MACE-MPA-0 (machine-learned potential) gives PbSrHf2O6 in Pmm2, No. 25 a shear modulus (VRH average) of 69.60 GPa, a Young's modulus (Voigt–Reuss–Hill average) of 180.6 GPa, an isotropic Poisson ratio (VRH) of 0.297, a longitudinal acoustic velocity (polycrystalline average) of 5.297 km s⁻¹, an isotropic aggregate V_S of 2.844 km s⁻¹ and a Debye temperature (elastic) of 388.4 K. SevenNet-l3i5 (machine-learned potential) gives Ni2Cu3Al5 in P4/mmm (remark: doubtful: it relaxed to a cell whose proportions differ from the given one's by over 8%) a shear modulus (VRH average) of 31.58 GPa, a Young's modulus (Voigt–Reuss–Hill average) of 88.01 GPa, an elastic tensor component C11 of 178.1 GPa, an elastic tensor component C12 of 125.4 GPa, an elastic tensor component C13 of 127.0 GPa and an elastic tensor component C33 of 140.8 GPa. LDA gives zinc blende ZnSe in F-43m, No. 216 a shear modulus (VRH average) of 31.60 GPa, a Young's modulus (Voigt–Reuss–Hill average) of 82.72 GPa, an elastic tensor component C11 of 98.29 GPa, an elastic tensor component C12 of 59.13 GPa and an elastic tensor component C44 of 43.55 GPa. Experimentally, it has a shear modulus of 29.1 GPa, a Young's modulus of 67.2 GPa (cubic), a C11 of 89.5 GPa (zinc blende), a C12 of 48.81 GPa (cubic, single crystal, 298 K) and a C44 of 44.1 GPa (298 K). PBE predicts that CaMgNb2P4 in P4/mmm, No. 123 (on the lattice of CaMgTi2P4) has a shear modulus (VRH average) of 60.72 GPa, a Young's modulus (Voigt–Reuss–Hill average) of 153.8 GPa, an elastic tensor component C11 of 237.9 GPa, an elastic tensor component C12 of 43.77 GPa, an elastic tensor component C13 of 42.39 GPa and an elastic tensor component C33 of 254.8 GPa. MACE-MPA-0 (machine-learned potential) predicts that Ca2Zn3O5 in R3m has a shear modulus (VRH average) of 19.30 GPa, a Young's modulus (Voigt–Reuss–Hill average) of 54.17 GPa, an elastic tensor component C11 of 138.9 GPa, an elastic tensor component C12 of 77.11 GPa, an elastic tensor component C13 of 62.35 GPa and an elastic tensor component C33 of 160.8 GPa. MACE-MPA-0 (machine-learned potential) predicts that Ge3N2O3 in Cmc21 has a shear modulus (VRH average) of 67.99 GPa, a Young's modulus (Voigt–Reuss–Hill average) of 176.4 GPa, an isotropic Poisson ratio (VRH) of 0.297, a longitudinal acoustic velocity (polycrystalline average) of 6.608 km s⁻¹, an isotropic aggregate V_S of 3.548 km s⁻¹ and a Debye temperature (elastic) of 525.7 K. MACE-MPA-0 (machine-learned potential) gives KLaNb2O6 in P4/mmm, No. 123 a shear modulus (VRH average) of 65.33 GPa, a Young's modulus (Voigt–Reuss–Hill average) of 174.4 GPa, an elastic tensor component C11 of 311.3 GPa, an elastic tensor component C12 of 99.55 GPa, an elastic tensor component C13 of 106.7 GPa and an elastic tensor component C33 of 338.2 GPa. PBE gives Cu3TaTe4 in P-43m a shear modulus (VRH average) of 19.93 GPa, a Young's modulus (Voigt–Reuss–Hill average) of 48.73 GPa, an elastic tensor component C11 of 56.78 GPa, an elastic tensor component C12 of 15.46 GPa and an elastic tensor component C44 of 19.47 GPa. MACE-MPA-0 (machine-learned potential) predicts that TaCu in P-6m2 has a shear modulus (VRH average) of 17.19 GPa, a Young's modulus (Voigt–Reuss–Hill average) of 49.47 GPa, an elastic tensor component C11 of 177.9 GPa, an elastic tensor component C12 of 172.2 GPa, an elastic tensor component C13 of 71.39 GPa and an elastic tensor component C33 of 234.4 GPa. PET-OMat-S+D3(BJ) (machine-learned potential) predicts that Ga2Sb2S3Te3 in Cm has a shear modulus (VRH average) of 12.97 GPa and a Young's modulus (Voigt–Reuss–Hill average) of 33.21 GPa. PBEsol predicts that ordered AlAs0.5Sb0.5 in P-4m2, No. 115 has a shear modulus (VRH average) of 33.12 GPa, a Young's modulus (Voigt–Reuss–Hill average) of 84.25 GPa, an elastic tensor component C11 of 112.2 GPa, an elastic tensor component C12 of 26.28 GPa and an elastic tensor component C13 of 46.35 GPa. MACE-MPA-0 (machine-learned potential) gives Li2InGaO4 in P2/m, No. 10 a shear modulus (VRH average) of 58.86 GPa, a Young's modulus (Voigt–Reuss–Hill average) of 149.2 GPa, an isotropic Poisson ratio (VRH) of 0.267, a longitudinal acoustic velocity (polycrystalline average) of 5.899 km s⁻¹, an isotropic aggregate V_S of 3.325 km s⁻¹ and a Debye temperature (elastic) of 507.3 K. rigid-ion Morse (force field) predicts that GeTi2O6 in C222, No. 21 has a shear modulus (VRH average) of 18.60 GPa and a Young's modulus (Voigt–Reuss–Hill average) of 52.47 GPa. r²SCAN predicts that CsO3Cl in R3m, No. 160 (on the lattice of RbO3Cl) has a shear modulus (VRH average) of 15.33 GPa, a Young's modulus (Voigt–Reuss–Hill average) of 40.28 GPa, an elastic tensor component C11 of 68.98 GPa, an elastic tensor component C12 of 33.55 GPa and an elastic tensor component C13 of 24.58 GPa. SevenNet-l3i5 (machine-learned potential) gives inverse perovskite Ba3PbO in Pm-3m a shear modulus (VRH average) of 15.73 GPa, a Young's modulus (Voigt–Reuss–Hill average) of 41.46 GPa, an elastic tensor component C11 of 56.86 GPa, an elastic tensor component C12 of 28.48 GPa, an elastic tensor component C44 of 16.85 GPa and an isotropic Poisson ratio (VRH) of 0.318. MACE-MPA-0 (machine-learned potential) gives Li2ZrMoO6 in R3, No. 146 a shear modulus (VRH average) of 56.97 GPa, a Young's modulus (Voigt–Reuss–Hill average) of 143.3 GPa, an elastic tensor component C11 of 171.9 GPa, an elastic tensor component C12 of 60.82 GPa, an elastic tensor component C13 of 55.41 GPa and an elastic tensor component C33 of 201.7 GPa.